Computed values

With r2SCAN, we obtain for the (131) surface of Ni3(AsO4)2 (space group Cmce) an ionization energy of 6.94 eV. With r2SCAN+rVV10, we obtain for a trigonal GaSnS3(0001) slab (space group P-31m, No. 162) an ionization energy of 5.72 eV. Calculations on the (001) surface of La3AsN2 (space group Pmmn) with r2SCAN yield an ionization energy of 2.42 eV. Calculations on a cubic BaSrZnWO6(1 1 0) slab (space group F-43m, No. 216) with r2SCAN yield an ionization energy of 5.88 eV. Calculations on a rhombohedral Pb3Bi2Te6(0001) slab (space group R-3m, No. 166) with r2SCAN+rVV10 yield an ionization energy of 5.37 eV. Calculations on the (11-20) facet of rhombohedral magnesium zirconate (MgZrO3) (space group R3c, No. 161) with r2SCAN yield an ionization energy of 6.87 eV. With r2SCAN, we obtain for the (101) surface of BaSe3 (space group P-421m) an ionization energy of 4.75 eV. With r2SCAN+rVV10, we obtain for the (010) surface of CaInI3 (space group Cmcm) an ionization energy of 5.67 eV. With r2SCAN, we obtain for a monoclinic Cu2MoO5(1 0 -1) slab (space group C2/m, No. 12) an ionization energy of 6.64 eV. Calculations on the (1 1 0) facet of orthorhombic strontium peroxide (SrO2) (space group Immm, No. 71) with r2SCAN yield an ionization energy of 4.15 eV. Calculations on the (010) surface of AgGaS2 (space group Pna21) with r2SCAN yield an ionization energy of 6.17 eV. Calculations on a tetragonal Cs2HgSnTe4(1 1 0) slab (space group I-42m, No. 121) with r2SCAN+rVV10 yield an ionization energy of 3.23 eV. Calculations on the (1 1 1) facet of cubic silicon dicarbodiimide (Si(CN2)2) (space group Pn-3m, No. 224) with r2SCAN yield an ionization energy of 4.70 eV. Calculations on a cubic SiAs4Te8(1 0 0) slab (space group F-43m, No. 216) with r2SCAN+rVV10 yield an ionization energy of 4.92 eV. With r2SCAN+rVV10, we obtain for a monoclinic TlHP2O7(1 1 -1) slab (space group P21/c, No. 14) an ionization energy of 7.82 eV. Calculations on a cubic NaUF6(1 0 0) slab (space group Fm-3m, No. 225) with r2SCAN+rVV10 yield an ionization energy of 6.90 eV. Calculations on the (10-10) facet of rhombohedral zinc orthostannate (Zn2SnO4) (space group R-3, No. 148) with r2SCAN yield an ionization energy of 6.26 eV. Experiment gives Zn2SnO4 (Fd-3m) an ionisation energy of 7.94 eV. With r2SCAN, we obtain for the (120) surface of CdZn4S5 (space group I-4) an ionization energy of 6.30 eV. With r2SCAN+rVV10, we obtain for a hexagonal LiBaSb(10-12) slab (space group P63/mmc, No. 194) an ionization energy of 3.47 eV. With r2SCAN, we obtain for a hexagonal Zn2GaO2N(10-10) slab (space group P63mc, No. 186) an ionization energy of 5.21 eV. With r2SCAN, we obtain for an orthorhombic La2TiO5(2 1 0) slab (space group Pnma, No. 62) an ionization energy of 6.09 eV. Calculations on a cubic ScAl26P27(1 1 0) slab (space group F-43m, No. 216) with r2SCAN yield an ionization energy of 6.04 eV. Calculations on a zinc aluminate spinel(1 0 0) slab (space group Fd-3m, No. 227) with r2SCAN yield an ionization energy of 6.10 eV. With r2SCAN+rVV10, we obtain for an orthorhombic K2GeAs2(0 1 0) slab (space group Ibam, No. 72) an ionization energy of 2.99 eV. Calculations on an orthorhombic BaAl4Se7(2 1 0) slab (space group Pmn21, No. 31) with r2SCAN yield an ionization energy of 5.33 eV. Calculations on a triclinic Ba3Sb2O6(0 0 1) slab (space group P-1, No. 2) with r2SCAN yield an ionization energy of 4.37 eV. With r2SCAN+rVV10, we obtain for a tetragonal ZnAl2GeN4(1 0 2) slab (space group I-42m, No. 121) an ionization energy of 5.37 eV. Calculations on the (001) surface of CdRh2O4 (space group Pnma) with r2SCAN yield an ionization energy of 5.01 eV. Calculations on a chalcopyrite copper indium diselenide(1 1 0) slab with r2SCAN+rVV10 yield an ionization energy of 5.13 eV. Experiment gives CuInSe2 (I-42d) an ionisation energy of 5.65 eV (single crystal, (011) face, photoelectron spectroscopy). Calculations on the (0001) surface of WSeS (space group P-3m1) with r2SCAN+rVV10 yield an ionization energy of 5.83 eV. With r2SCAN, we obtain for a monoclinic ordered AgGa0.5Al0.5O2(1 2 -1) slab (space group P2/c, No. 13) an ionization energy of 5.38 eV. With r2SCAN, we obtain for a cubic Pb2Y2O7(1 1 0) slab (space group Fd-3m, No. 227) an ionization energy of 6.02 eV.